Calculated properties

When P substituting for As (next to 1 As, 2 Ni and 1 Pt) in NiPtAs4 (space group P21/c) (1 in 16) is calculated with GGA-PBEsol, the lattice parameter a is 5.831 Å, the b-axis lattice constant is 5.836 Å, the unit-cell edge length c is 5.842 Å, the mean distance between the dopant and its 4 nearest neighbours is 2.367 Å and the relative change in volume per atom is -0.815 %.
We ran GGA-PBE on a (110) film of LuAuSn (about 7 Å thick) and found that its lattice parameter a is 4.710 Å, its b-axis lattice constant is 6.660 Å, its nearest-neighbor distance averaged over all atoms is 2.869 Å and its thickness d from the bottommost to the topmost atom is 5.199 Å.
When Zn2SSe (space group P6_3mc, No. 186) is calculated with r²SCAN, the lattice parameter a is 3.904 Å and the unit-cell edge length c is 12.80 Å.
When B_C in PdRb2C2 (space group P-3m1, No. 164) (under -0.75% of biaxial strain in the (0001) plane, 1 in 12) is calculated with GGA-PBE, the lattice parameter a is 5.415 Å, the unit-cell edge length c is 5.325 Å, the average nearest-neighbor distance at the doped site is 1.413 Å and the relative change in volume per atom is 0.447 %.
We ran GGA-PBEsol on hexagonal MnScO3 and found that its lattice parameter a is 5.797 Å and its unit-cell edge length c is 11.16 Å. In experiments on MnScO3 (P63cm), a = 5.83 Å (hexagonal, LuMnO3 type).
We ran LDA on aluminum nitride (AlN) and found that its lattice parameter a is 3.095 Å and its unit-cell edge length c is 4.953 Å. Experiment gives it a = 3.11, c = 4.975 Å (hcp).
When Ca_Sc in Cu4ScY3 (space group Im-3m, No. 229) (1 in 4) is calculated with GGA-PBE, the lattice parameter a is 6.894 Å, the mean distance between the dopant and its 8 nearest neighbours is 3.157 Å and the relative change in volume per atom is 1.454 %.
When Cd5Se2Te3 (space group Cm, No. 8) is calculated with GGA-PBEsol, the lattice parameter a is 14.84 Å, the b-axis lattice constant is 4.486 Å and the unit-cell edge length c is 10.96 Å.
We ran GGA-PBEsol on PbTi3 (space group P6_3/mmc, No. 194) (under +1.2% of biaxial strain in the (0001) plane) and found that its lattice parameter a is 5.974 Å and its unit-cell edge length c is 4.704 Å.
When O substituting for N (site 4 of 4) in YSc7N8 (space group R-3m) (12.5% O) is calculated with GGA-PBE, the lattice parameter a is 3.223 Å, the unit-cell edge length c is 63.27 Å, the mean distance between the dopant and its 6 nearest neighbours is 2.364 Å and the relative change in volume per atom is -0.507 %.
When LaAuO2 (space group P6_3/mmc, No. 194) is calculated with GGA-PBEsol, the lattice parameter a is 3.849 Å and the unit-cell edge length c is 11.79 Å.
We ran GGA-PBEsol on Ag_Mg (site 1 of 3) in Mg3PAs (space group Pm, No. 6) (1 in 18) and found that its lattice parameter a is 4.150 Å, its b-axis lattice constant is 4.366 Å, its unit-cell edge length c is 6.233 Å, its mean distance between the dopant and its 4 nearest neighbours is 2.686 Å and its relative change in volume per atom is -0.679 %.
When Te_P in FeNbP (space group F-43m, No. 216) (25% Te) is calculated with r²SCAN, the lattice parameter a is 5.637 Å, the mean distance between the dopant and its 4 nearest neighbours is 2.495 Å and the relative change in volume per atom is 6.097 %.
We ran r²SCAN on Cd3HgZnSe5 (space group P1) and found that its lattice parameter a is 7.400 Å, its b-axis lattice constant is 7.404 Å and its unit-cell edge length c is 11.31 Å.
We ran GGA-PBE on Pd2LaSi2 (space group I4/mmm, No. 139) (under +1.5% of biaxial strain in the (001) plane) and found that its lattice parameter a is 4.369 Å and its unit-cell edge length c is 9.841 Å. When unstrained Pd2LaSi2 (ThCr2Si2-type tetragonal, I4/mmm) is measured, a = 4.284, c = 9.862 Å (powder X-ray diffraction).
When Al2RhRu (space group Pm, No. 6) is calculated with GGA-PBE, the lattice parameter a is 5.196 Å, the b-axis lattice constant is 4.242 Å and the unit-cell edge length c is 7.346 Å.
When NaAgCl2 (space group P2/m) is calculated with GGA-PBE, the lattice parameter a is 6.843 Å, the b-axis lattice constant is 4.019 Å and the unit-cell edge length c is 9.816 Å.
When P_C in VNbCO (space group R3m, No. 160) (14.3% P) is calculated with r²SCAN, the lattice parameter a is 3.128 Å, the unit-cell edge length c is 15.30 Å, the mean distance between the dopant and its 6 nearest neighbours is 2.396 Å and the relative change in volume per atom is 3.815 %.
We ran GGA-PBEsol on N_O in PbTiBa2O6 (space group Fm-3m, No. 225) (4.17% N) and found that its lattice parameter a is 8.271 Å, its mean distance between the dopant and its 2 nearest neighbours is 2.071 Å and its relative change in volume per atom is 0.537 %.
When P_S (site 3 of 4) in 8H-zinc sulphide (4.17% P) is calculated with r²SCAN, the lattice parameter a is 3.801 Å, the unit-cell edge length c is 24.99 Å, the mean distance between the dopant and its 4 nearest neighbours is 2.306 Å and the relative change in volume per atom is -0.042 %.
When Ti3AlN (space group Pm-3m) is calculated with GGA-PBE, the lattice parameter a is 4.128 Å, the theoretical density is 4.359 g/cm3, the nearest-neighbor distance averaged over all atoms is 2.235 Å and the Al–neighbour distance averaged over the 12 closest atoms is 2.919 Å. When it is measured, a = 4.112 Å (cubic).
When Ga5PAs4 (space group R3m, No. 160) is calculated with GGA-PBE, the lattice parameter a is 4.030 Å, the unit-cell edge length c is 49.34 Å, the theoretical density is 4.876 g/cm3, the nearest-neighbor distance averaged over all atoms is 2.454 Å and the shortest interatomic distance is 2.389 Å.
When a (10-10)-oriented film of zirconium nitride (ZrN) (about 8 Å thick) is calculated with GGA-PBEsol, the lattice parameter a is 3.171 Å, the b-axis lattice constant is 5.640 Å, the nearest-neighbor distance averaged over all atoms is 2.228 Å and the thickness d from the bottommost to the topmost atom is 6.690 Å.
When SnMoSi (space group P3_212, No. 153) is calculated with GGA-PBEsol, the lattice parameter a is 4.905 Å, the unit-cell edge length c is 7.003 Å, the theoretical density is 8.286 g/cm3, the nearest-neighbor distance averaged over all atoms is 2.716 Å and the shortest interatomic distance is 2.704 Å.